Calculated properties

DFT-PBEsol gives Ca2N5W2 in C2/m an average volume per atom of 14.4 Å³/atom.
DFT (LDA) gives NbW7 in P4/mmm a density of states within about 0.2 eV of the Fermi energy of 0.384 states/eV per atom.
GW (G0W0 from r2SCAN) predicts that Br5In2K3 in I4/mmm (-2.4% biaxial strain in the (100) plane) has a calculated electronic band gap of 2.81 eV.
DFT-HSE06 predicts that S6Se4Sn3Ta2 in P3m1 (at 0.5 GPa) has a density of states within about 0.4 eV of the Fermi energy of 0.210 states/eV per atom.
DFT (LDA) predicts that AuNiRh4Zn6 in I4/mmm (remark: doubtful: it includes the strain energy of another functional's geometry) has a formation enthalpy of -0.34 eV per atom.
DFT-PBEsol predicts that AuLaS2 in Pc has a directionally averaged hole effective mass (harmonic mean) of 0.851 m₀.
DFT-HSE06 predicts that CaGa2Se2Te2 in Cccm has a formation enthalpy of -0.96 eV per atom.
DFT-r2SCAN gives BeMnSeTe in P3m1 (on the lattice of ZnBeSeTe) a calculated electronic band gap of 0.15 eV.
DFT-r2SCAN gives Ag4Al2GaInS8 in Amm2 an effective mass of electrons of 0.22 m₀.
AM05 predicts that Mg2SiS4 in P-3m1 has an average volume per atom of 19.9 Å³/atom.
rVV10 gives CSe2 in Cmce a wavenumber of the lowest-lying optical phonon at the Brillouin zone centre (negative if imaginary) of 32.50 1/cm.
When unstrained CaMoO4 (I41/a) is measured, the band gap is 3.87 eV (powder, optical band gap). evGW0@r2SCAN predicts that powellite (CaMoO4) (+6.75% shear strain between [110] and [001]) has a calculated electronic band gap of 6.08 eV.